At the GGA-PBE level, Mn3Fe (space group P-3m1) shows a bulk modulus of 103 GPa.

According to GGA-PBE, Ti₅Nb₄Ga (space group P4/mmm, no. 123) has a formation energy of -0.05 eV per atom.

According to r²SCAN, Li₄AsI (space group I4₁/amd, no. 141) (without spin polarization) has a formation energy of -0.97 eV per atom.

According to r2SCAN+U, MgMnCrO4 (space group C2/c) has a theoretical density of 4.38 g/cm³ and a formation energy with respect to competing phases of 10 meV atom⁻¹.

According to HSE06, NaBaAs (space group P6̄2m, no. 189) has a calculated energy band gap of 1.39 eV.

At the GGA-PBE level, K₃Mn₂Ge₂O₈ (space group C2, no. 5) shows a theoretical density of 3.19 g/cm³, a formation energy with respect to competing phases of 64 meV atom⁻¹, a crystal binding energy relative to isolated atoms of 4.49 eV per atom and an electronic DOS g(EF) of 0.53 per eV per atom.

According to r2SCAN+rVV10, K2P2S6 (space group Immm) (gap: HSE06, wavelength: 589, thickness: 500) has a calculated Kane energy EP of the lowest direct interband transition of 0.00 eV.

According to HSE06, zinc-blende CdTe (space group F-43m) has a calculated lowest direct bandgap of 1.57 eV. As measured, it has a band gap of 1.5 eV (sphalerite, at Γ).

At the r²SCAN level, CaGd₄O₄(BO₃)₂ (space group P1̄, no. 2) shows a calculated lowest direct bandgap of 4.31 eV.

At the r2SCAN+U level, Ba₂CoTaO₆ (space group R3̄m, no. 166) shows a volume per atom of 13.3 Å³ per atom.

At the r2SCAN+U level, FeAl2O4 (space group I41/amd) shows a calculated lowest direct bandgap of 2.97 eV.

At the r²SCAN level, Hf2Zr3O10 (space group I4/mmm) shows a magnetic moment per atom of 0.00 μB/atom.

According to an optimally tuned hybrid (PBE-based, with a spin-orbit correction), Cs2SnI2Br4 (space group I4/mmm) has a calculated smallest vertical gap minus fundamental gap at the optimally tuned hybrid level of 0.00 eV.

At the a Pourbaix diagram (r2SCAN+rVV10, with tabulated energies of ions and oxides) level, Cu2WSe4 (space group I-42m) shows a highest atomic fraction in aqueous or gaseous species (excluding O and H atoms) at pH 1 over the potential range −0.7 to 0.7 V of 86 %, a Pilling–Bedworth ratio for the O-containing solids formed at the material's least stable point from −0.7 to 0.7 V at pH 1 of 0.3 and a highest energy above the Pourbaix hull at pH 1 for potentials from −0.7 to 0.7 V of 0.69 eV per atom.

At the r2SCAN+U level, Rb₄CrO(CO₃)₂(HCO₃) (space group Pm, no. 6) shows a magnetic moment per atom of 0.00 μB/atom.

According to GGA-PBEsol, K₂RuNbO₆ (space group Imma, no. 74) has a largest atomic magnetic moment of 1.24 μB, a net magnetization of 0.00 T and an energetic preference for ferromagnetism over the lowest-lying alternative ordering of -95 meV per magnetic atom.